[vdW-DF3-opt2] cubic K₂Pb₂O₃ (space group I2₁3): volume = 21.0 Å3/atom; vs measured: volume = 21.31 Å³/atom (diffraction)